wurtzite InN in P63mc, (11-20) surface, 3.6 Å film by DFT-PBE -> IP 5.46 eV
K1 O2 Sb1 in C2/c, no. 15, (001)-oriented surface, 4.6 Å slab by PBE+D3(BJ) -> IP 4.47 eV
aluminum oxychloride (AlOCl) in Pmmn, no. 59, nanosheet, 2 monolayers by PBE+D3 -> IP 7.85 eV
ordered Zr0.5Hf0.5O2 in I-4m2, no. 119, (100)-oriented surface, 6.0 Å slab by DFT-PBE -> IP 6.45 eV
ordered Ge0.5Si0.5O2 in P-421m, no. 113, (100)-oriented surface, 6.5 Å slab by DFT (LDA) -> IP 8.85 eV
ordered Cd0.4Hg0.6Se0.4Te0.6 in Cm, no. 8, (010)-oriented surface, 4.6 Å slab by DFT-r2SCAN -> IP 5.50 eV
BiSbS3 in R3m, sheet, 1 layer by PBE+D3(BJ) (remark: doubtful) -> IP 6.05 eV
Bi1 Sb3 Se2 Te4 in Pm, no. 6, nanosheet, 2 monolayers by PBE+D3(BJ) (remark: doubtful) -> IP 4.53 eV
Al2 As3 Ga1 in P3m1, no. 156, (11-20)-oriented surface, 4.0 Å slab by optB88-vdW -> IP 5.56 eV
GaAlO3 in Pmn21, (100) surface, 7.7 Å film by HSEsol (remark: doubtful: the cells may differ in a second way, such as a distortion that only some of them made, so their differences needn't come from the stated change) -> IP 7.95 eV
Ba2ZnMoO6 in Fm-3m, (110) surface, 5.8 Å film by DFT-PBEsol -> IP 5.03 eV
Al2 B1 In2 P5 in Cm, no. 8, (010)-oriented surface, 3.8 Å slab by DFT-r2SCAN -> IP 5.86 eV
wurtzite aluminum arsenide in P63mc, no. 186, (10-10)-oriented surface, 7.0 Å slab by DFT-PBE -> IP 5.39 eV [experiment: AlAs (F-43m): ionisation energy = 6 eV]
anatase-type zirconia, (001)-oriented surface, 13.5 Å slab by DFT-PBE -> IP 5.92 eV
As3 Ga1 In2 in P3m1, no. 156, (11-20)-oriented surface, 10.7 Å slab by DFT (LDA) -> IP 5.06 eV
ordered Ga0.5Al0.5N in Pmn21, no. 31, (100)-oriented surface, 7.9 Å slab by HSE06@PBE -> IP 6.61 eV
α-quartz silica in P3121, no. 152, (0001)-oriented surface, 5.5 Å slab by DFT-PBE -> IP 8.42 eV [experiment: SiO2 (amorphous): ionisation energy = 9.4 eV]
Na3VO4 in I-42m, (100) surface, 7.5 Å film by DFT-PBE -> IP 5.45 eV
chalcopyrite CuGaSe2 in I-42d, (110) surface, 6.0 Å film by DFT (LDA) -> IP 5.46 eV
hexagonal-diamond Ge in P63/mmc, (11-20) surface, 4.0 Å film, hydrogen-capped by DFT-PBEsol -> IP 5.40 eV
ordered Zr0.5Ti0.5O2 in C2/m, no. 12, (100)-oriented surface, 10.3 Å slab by DFT-PBEsol -> IP 5.85 eV
magnesium silicon nitride (MgSiN2) in P3m1, no. 156, (11-20)-oriented surface, 10.8 Å slab by DFT-PBEsol -> IP 4.60 eV
Ta3N5 in Cmcm, (001) surface, 5.2 Å film by PW91 -> IP 5.18 eV [experiment: Ta3N5 (orthorhombic, Cmcm): ionisation energy = 6.2 eV (nanostructure, UPS)]
ordered PbSe0.8Te0.2 in C2/m, no. 12, (100)-oriented surface, 18.9 Å slab by HSE06@PBE -> IP 4.75 eV